{"compound": "copper(II) selenite", "space_group": "P-1", "system": "at a pressure of 8 GPa", "method": "PBEsol+SOC", "remark": "not the ground state", "net magnetic moment [μB/atom]": 0.20, "experiment": "CuSeO3 (Pnma) at ambient pressure: saturation moment per atom 0.16 μB (powder, SQUID magnetometry in 1 T)"}
{"compound": "RhNiAg4", "space_group": "Pmmm", "system": "on the lattice of RhPdAg4", "method": "optB86b-vdW", "net magnetic moment [μB/atom]": 0.09}
{"compound": "Hf2Zr2TiCrN6", "space_group": "C2", "method": "HSE06", "remark": "not the ground state", "net magnetic moment [μB/atom]": 0.29}
{"compound": "Fe2C", "space_group": "I4/mcm", "method": "r2SCAN", "net magnetic moment [μB/atom]": 1.48, "experiment": "Fe2C (χ, C2/c): saturation moment per atom 1.17 μB"}
{"compound": "HfCuNiAl", "space_group": "F-43m", "system": "in the HfPdNiAl lattice", "method": "r2SCAN", "net magnetic moment [μB/atom]": 0.00}
{"compound": "MgNiO2", "space_group": "I4_1/amd", "system": "+2% biaxial strain parallel to (001)", "method": "HSE06", "remark": "not the ground state", "net magnetic moment [μB/atom]": 0.50}
{"compound": "VPbO2", "space_group": "R-3m", "system": "+2% [1-100] uniaxial strain", "method": "r2SCAN", "net magnetic moment [μB/atom]": 0.46}
{"compound": "YMn2Si2", "space_group": "Fmmm", "method": "AM05", "net magnetic moment [μB/atom]": 0.73}
{"compound": "Rb2CrF5", "space_group": "P4/mmm", "system": "+3% biaxial strain in the (001) plane", "method": "PBEsol", "net magnetic moment [μB/atom]": 0.00}
{"compound": "Hg2MnZnS2Se2", "space_group": "P1", "system": "+1.5% biaxial strain parallel to (001)", "method": "PBEsol", "net magnetic moment [μB/atom]": 0.00}
{"compound": "BaRhCoSb2", "space_group": "I-4m2", "method": "r2SCAN+rVV10", "net magnetic moment [μB/atom]": 0.35}
{"compound": "NbW3TiC5", "space_group": "P3m1", "method": "WC", "net magnetic moment [μB/atom]": 0.00}
{"compound": "MnNi2CuN", "space_group": "P4/mmm", "method": "r2SCAN", "remark": "not the ground state", "net magnetic moment [μB/atom]": 0.84}
{"compound": "FeNi3S4", "space_group": "P-43m", "method": "BEEF-vdW", "net magnetic moment [μB/atom]": 0.08}
{"compound": "half-Heusler VCoSb", "system": "at a pressure of 2.5 GPa", "method": "MS-PBEl", "net magnetic moment [μB/atom]": 0.33, "experiment": "VCoSb (C1b, F-43m) at ambient pressure: saturation moment per atom 0.06 μB (annealed at 850 C, weak itinerant ferromagnet, static magnetization)"}
{"compound": "MnLi5", "space_group": "Cmmm", "method": "PBEsol", "remark": "not the ground state", "net magnetic moment [μB/atom]": 0.67}
{"compound": "TaCo5", "space_group": "Cmmm", "system": "on the lattice of TaRh5", "method": "LDA", "net magnetic moment [μB/atom]": 0.96}
{"compound": "FeAuF6", "space_group": "R-3", "system": "+1.6% biaxial strain parallel to (10-10)", "method": "N12-SX", "net magnetic moment [μB/atom]": 0.38}
{"compound": "Ta2Ti2CN3", "space_group": "Pm", "method": "LDA", "net magnetic moment [μB/atom]": 0.00}
{"compound": "DyV2O6", "space_group": "P-31m", "method": "PBEsol+SOC", "net magnetic moment [μB/atom]": 0.43}
{"compound": "Ti3ZnAl3Si2", "space_group": "P-62m", "system": "in the Sc3ZnAl3Si2 lattice", "method": "LDA", "net magnetic moment [μB/atom]": 0.00}
{"compound": "Ce3Ni2O6", "space_group": "I4/mmm", "method": "PBEsol", "net magnetic moment [μB/atom]": 0.14}
{"compound": "Ta3Mn2Fe", "space_group": "P4/mmm", "system": "in the V3Mn2Fe lattice", "method": "PBEsol", "net magnetic moment [μB/atom]": 0.05}
{"compound": "TaFe2Rh", "space_group": "I4/mmm", "method": "r2SCAN", "net magnetic moment [μB/atom]": 1.22}